Simulation summary

B2 ruthenium aluminide in Pm-3m by DFT-r2SCAN → lattice constant a 2.982 angstrom; vs observed: a = 2.992 Å (quoted from Fleischer et al.)
C54-titanium disilicide by revPBE → lattice constant a 4.829 angstrom, b-axis length 8.310 angstrom, lattice parameter c 8.593 angstrom; vs observed: a = 4.8, b = 8.27, c = 8.55 Å (quoted from Rosenkranz and Frommeyer, on the paper's own axes)
antifluorite K2Se in Fm-3m by DFT-r2SCAN → lattice constant a 7.688 angstrom; vs observed: a = 7.692 Å (antifluorite)
cubic cesium tin chloride by vdW-DF3-opt2 → lattice constant a 5.533 angstrom; vs observed: a = 5.589 Å (powder XRD)
chalcopyrite cadmium tin arsenide by DFT-PBE → lattice constant a 6.216 angstrom, lattice parameter c 12.187 angstrom; vs observed: a = 6.093 Å
ZrCl3 (zirconium trichloride) in P63/mcm by optB86b-vdW → lattice constant a 6.345 angstrom, lattice parameter c 6.021 angstrom; vs observed: a = 6.36 Å (β-TiCl3 type, X-ray diffraction)
AgTlTe2 in I-4m2 by DFT-r2SCAN → lattice constant a 3.579 angstrom, lattice parameter c 18.704 angstrom; vs observed: a = 3.92, c = 15.22 Å (diffraction)
rhombohedral bismuth telluride in R-3m by r2SCAN-L → lattice constant a 4.421 angstrom, lattice parameter c 32.886 angstrom; vs observed: a = 4.383, c = 30.487 Å (293 K, maximum-melting composition, slightly Bi-rich)